Calculated properties

- NaHS (I4/m), ε_biax = +2.4% in the (001) plane, all other strains zero: evGW0@r2SCAN calculated minimum direct band gap 5.394 eV
- CdBeSSe (Pmn21), +2.4% biaxial strain in the (001) plane, other dimensions held: r2SCAN strain energy Es 11.81 meV atom⁻¹, average in-plane stress (tensile positive) 3.581 GPa
- Ca2InCuP2 (P-6m2): r2SCAN mean atomic volume 21.6 Å3/atom
- BaSrH3Cl (C2/m): HSE06 calculated band gap Eg 2.90 eV
- PtPbAsO6 (P312): SG4 bulk modulus B0 97 GPa
- PtNi2Cu3 (P-6m2): EAM (force field) arithmetic mean of the Voigt and Reuss shear moduli 50.72 GPa, aggregate Young's modulus Y (VRH) 135.8 GPa, stiffness matrix element C11 232.4 GPa, stiffness matrix element C12 132.5 GPa, stiffness matrix element C13 76.74 GPa, stiffness matrix element C33 229.2 GPa
- Ba2AgSbO6 (I4/m): SevenNet-l3i5 (machine-learned potential) heat of formation -1.68 eV per atom
- PtCu3 (R-3m): SOGGA heat of formation -0.05 eV per atom [experiment: PtCu3 (Pm-3m): formation enthalpy -43.2 kJ/mol, or -0.112 eV per atom]
- Ge5Si (I-4m2), +0.8% biaxial strain in the (001) plane: B3PW91 (remark: doubtful: the k-mesh, or the interpolation on it, may be too coarse) calculated minimum direct band gap 1.281 eV
- InSe (F-43m): r2SCAN+D4 DOS within ~0.2 eV of EF 0.598 states/eV per atom, Fermi velocity averaged over the Fermi surface 4.779 10⁵ m/s, ΔE relative to R3m 342.4 meV atom⁻¹
- Li2AgAsS4 (I-42m), +4.5% isotropic strain within the (100) plane: r2SCAN (remark: without LO-TO splitting) maximum zone-center phonon frequency (no LO-TO splitting) 387 cm-1
- CaPt3Cu2 (P6/mmm): HSE06 mean atomic volume 17.1 Å3/atom